DFT-r2SCAN predicts that γ-MoC has a lowest optical-branch frequency at the BZ center (negative for an imaginary mode) of 513.7 cm^-1.
DFT-r2SCAN gives the beryllium cadmium telluride BeCd$_3$Te$_4$ (Cm, #8) a bulk elastic modulus of 43 GPa.
DFT-HSE06 gives SnHgS2 (P3m1) (remark: doubtful: it relaxed to a cell whose proportions differ from the given one's by over 8%) a calculated E$_{gap}$ of 0.55 eV.
DFT-PBEsol gives Ag$_2$H$_6$As$_2$IBr (Pm, #6) a ΔH$_f$ of -0.08 eV atom⁻¹.
As measured, unstrained C (diamond cubic, Fd-3m) has a refractive index of 2.414 (single crystal, at 600 nm, spectroscopic ellipsometry). HSE06+BSE predicts that diamond (C) (biaxially strained by +2.4% in the (110) plane) has a 589 nm refractive index with excitonic contributions included of 2.544.
MVS predicts that ordered GeS$_{1.25}$Te$_{0.75}$ (P3m1, #156) has a calculated E$_{gap}$ of 0.00 eV.
DFT-HSE06 gives HfSi2 (Cmcm) (on the lattice of NbSi2) (remark: without LO-TO splitting) an ω$_{max}$(Γ) of 505 cm^-1.
Experiment gives KNa2Sb (cubic, AlCu2Mn type, Fm-3m) a band gap of 1.0 eV (p-type). HSE06@PBE predicts that the potassium sodium antimonide KNa$_2$Sb (Fm-3m, #225) (+1.6% biaxial (001) strain at constant perpendicular cell length) has a calculated E$_{gap}$ of 1.29 eV.
DFT-PBEsol predicts that ordered In$_{0.5}$Al$_{0.25}$Ga$_{0.25}$Te (P1, #1) has a Debye temperature from elastic constants of 172.4 K.
DFT-HSE06 gives Ca3N2 (P-3m1) (-1.2% biaxial strain in the (10-10) plane) a volume per atom of 17.1 A^3/atom.
DFT-r2SCAN predicts that ScInAl2N4 (C2/m) (+0.8% biaxial strain in the (100) plane) has a calculated E$_{gap}$ of 2.35 eV.
DFT-HSE06 gives intermetallic CuZn$_2$Al (I-4m2, #119) a bulk elastic modulus of 88 GPa.
DFT-r2SCAN predicts that KCuCl2 (R-3m) (+2% biaxial strain in the (0001) plane, other dimensions held) has a lowest optical-branch frequency at the BZ center (negative for an imaginary mode) of 82.08 cm^-1, an average ε$_∞$ of 2.194, an orientationally averaged refractive index in the long-wavelength limit of 1.481 and a birefringence n$_∥$ − n$_⊥$ relative to the optic axis of 0.123.
DFT (LDA) predicts that CdRh2In (Fm-3m) (remark: without LO-TO splitting) has an ω$_{max}$(Γ) of 201 cm^-1.
DFT-HSE06 gives MgLuNO (Pmma) a ΔH$_f$ of -2.18 eV atom⁻¹.
r2SCAN+SOC gives Ba2HfTiRh2As4 (C222) a ΔH$_f$ of -1.12 eV atom⁻¹.
DFT-HSE06 gives ordered In$_{0.5}$Ga$_{0.5}$Te$_{0.5}$S$_{2.5}$ (P1, #1) a ΔH$_f$ of -0.38 eV atom⁻¹.
DFT-PBEsol gives ordered Mg$_{0.5}$Hg$_{0.5}$S (P-4m2, #115) a hole effective mass m$_h$* harmonically averaged over directions of 0.342 mₑ, a VRH shear modulus G of 16.66 GPa, a Young's modulus (Voigt–Reuss–Hill average) of 45.66 GPa, an energy per atom referenced to the R-3m structure of -34.93 meV per atom and a ν (Hill average) of 0.370.
DFT-PBEsol predicts that LuBaO$_6$Cl (P312, #149) has a lowest optical-branch frequency at the BZ center (negative for an imaginary mode) of -43.19 cm^-1.
TASK gives ordered CuBS$_{1.5}$Se$_{0.5}$ (C2, #5) a conduction-band effective mass of 0.42 mₑ.
DFT-PBEsol gives 2H-barium nickelate (biaxial ε_∥ = +1%, (0001) plane) (remark: doubtful) an average ε$_∞$ of 6.231 and an orientationally averaged refractive index in the long-wavelength limit of 2.496.
N12 gives ordered Mg$_{0.5}$Zn$_{0.5}$S$_{0.5}$Se$_{0.5}$ (P-4m2, #115) a volume per atom of 22.2 A^3/atom.
DFT-r2SCAN gives ordered LaAl$_{0.25}$Ga$_{0.75}$ (Cm, #8) (biaxially strained by +2% in the (001) plane) (remark: without LO-TO splitting) an ω$_{max}$(Γ) of 254 cm^-1.
Experimentally, unstrained BiAsO4 (β, I41/a) has a refractive index of 2.2 (at 589 nm, only one index listed). HSE06+BSE predicts that tetrarooseveltite (BiAsO$_4$) (biaxially strained by -0.5% in the (110) plane) has a 589 nm refractive index with excitonic contributions included of 2.433.
MS2 predicts that intermetallic Mg$_3$Rh$_2$CuIn$_3$ (P-62m, #189) has a N(E) within ~0.2 eV of E$_F$ of 0.412 states/eV per atom.
MS0 predicts that BePbGe2P4 (I-4) has a N(E) within ~0.2 eV of E$_F$ of 0.446 states/eV per atom.
vdW-DF-C09 gives intermetallic LaAl (Pm-3m, #221) (remark: without LO-TO splitting) an ω$_{max}$(Γ) of 196 cm^-1.
DFT-PBEsol gives the cadmium mercury magnesium sulfide CdHgMg$_4$S$_6$ (P3m1, #156) a conduction-band effective mass of 0.20 mₑ.
DFT-PBEsol predicts that intermetallic Ti$_3$Cu$_2$Zn (P4/mmm, #123) has a ΔH$_f$ of -0.10 eV atom⁻¹.
DFT-r2SCAN gives intermetallic Ag$_3$Zn$_5$ (Cmmm, #65) a N(E) within ~0.2 eV of E$_F$ of 0.241 states/eV per atom.
DFT-r2SCAN gives PdSi2 (Fm-3m) a volume per atom of 16.0 A^3/atom.
BEEF-vdW gives ordered Al$_{0.5}$In$_{0.5}$P$_{0.75}$As$_{0.25}$ (P3m1, #156) a lowest optical-branch frequency at the BZ center (negative for an imaginary mode) of 46.70 cm^-1.